According to DFT (r2SCAN), Hf3ZrO8 (P-4m2) has a lattice parameter a of 3.571 angstrom, a lattice constant c of 10.38 angstrom, a density of 9.471 g/cm^3, an average nearest-neighbor distance ⟨dNN⟩ of 2.057 angstrom, a d_min(O–first shell) of 2.054 angstrom and a longest O–neighbour distance in the first coordination sphere of 2.067 angstrom.
At the DFT (PBEsol) level, tetragonal LaScAl2O6 (I-42m, no. 121) shows a lattice parameter a of 5.211 angstrom, a lattice constant c of 7.444 angstrom, a density of 5.485 g/cm^3 and an average nearest-neighbor distance ⟨dNN⟩ of 1.971 angstrom.
At the DFT (PBEsol) level, hexagonal CoNb3S6 (P6322, no. 182) (biaxially strained by +1.5% in the (0001) plane) shows a lattice parameter a of 5.767 angstrom, a lattice constant c of 11.33 angstrom, a density of 5.393 g/cm^3, an average nearest-neighbor distance ⟨dNN⟩ of 2.343 angstrom, a d_min(S–first shell) of 2.292 angstrom and a longest S–neighbour distance in the first coordination sphere of 2.484 angstrom. In experiments on unstrained CoNb3S6 (P6322), the density is 5.14 g/cm³ (X-ray). In experiments on unstrained CoNb3S6 (P6322), a = 5.741, c = 11.866 Å (single crystal, 1.5 K, single-crystal neutron diffraction).
At the DFT (PBE) level, orthorhombic TaNbRu5Ir (Pmm2, no. 25) shows a lattice parameter a of 3.897 angstrom, a lattice constant b of 3.900 angstrom, a lattice constant c of 7.790 angstrom, a density of 13.62 g/cm^3 and an average nearest-neighbor distance ⟨dNN⟩ of 2.749 angstrom.